crystal & symmetry & case & theory & result & experiment \\
\hline
manganese monoxide & R-3m & -2% uniaxial strain along [11-20] & SCAN & hole mass (harmonic mean over directions) 0.834 m_e; largest spin moment on one atom 4.431 μB & unstrained MnO (R-3m): ordered moment = 4.61 μB (for Mn, 2 K, neutron powder diffraction) \\
21R-SiC & R3m & +1.6% biaxial strain in the (0001) plane, other dimensions held & GFN1-xTB (tight binding) & hole mass (harmonic mean over directions) 0.746 m_e & unstrained SiC (4H, P63mc): hole mass = 1 m_e (300 K) \\
ordered Mg0.125Hg0.375Zn0.5S & Pm & +0.75% uniaxial strain along [100] & GGA-PBEsol & hole mass (harmonic mean over directions) 0.319 m_e; energy relative to the unstrained cell 0.221 meV/atom; uniaxial stress, positive in tension 0.475 GPa & - \\
ScB5N6 & Cm & - & LDA & hole mass (harmonic mean over directions) 1.950 m_e & - \\